## PbSe, sheet
r2SCAN results
frequency of the lowest Γ-point optical mode (negative values denote imaginary frequencies): 15.53 1/cm

## FeB₂ [Pnma, No. 62]
PBEsol results
frequency of the lowest Γ-point optical mode (negative values denote imaginary frequencies): 252.0 1/cm

## Li₂BiNbO₆ [R3̄, No. 148]
PET-OMAD-S (machine-learned potential) results
frequency of the lowest Γ-point optical mode (negative values denote imaginary frequencies): 126.5 1/cm

## SiP₂O₇ [P6₃/m, No. 176], under biaxial strain of -1.5% in the (0001) plane
PBEsol results
frequency of the lowest Γ-point optical mode (negative values denote imaginary frequencies): 92.30 1/cm

## ZrS2 [Fm-3m]
PBEsol results
frequency of the lowest Γ-point optical mode (negative values denote imaginary frequencies): 154.3 1/cm

## ordered Na₀.₅Li₂.₅P [P3m1, No. 156], under biaxial strain of -2% in the (0001) plane
PBEsol results
frequency of the lowest Γ-point optical mode (negative values denote imaginary frequencies): 119.7 1/cm
one-third of the trace of the high-frequency dielectric tensor: 6.929
directionally averaged long-wavelength refractive index: 2.632

## ordered PbZr₀.₅Ti₀.₅O₃ [P4mm, No. 99]
PBEsol results
frequency of the lowest Γ-point optical mode (negative values denote imaginary frequencies): -33.04 1/cm
one-third of the trace of the high-frequency dielectric tensor: 6.733
directionally averaged long-wavelength refractive index: 2.595
optical anisotropy Δn (ne − no): -0.081
expt.: PbZr0.5Ti0.5O3 (alloy, P4mm): refractive index 2.54 (film, ellipsometry at 633 nm); PbZr0.5Ti0.5O3 (perovskite, P4mm): electronic permittivity 5.64 (film, spectroscopic ellipsometry)

## ordered ZnSe₀.₅Te₀.₅ [P3m1, No. 156]
Stillinger-Weber (force field) results
frequency of the lowest Γ-point optical mode (negative values denote imaginary frequencies): 76.20 1/cm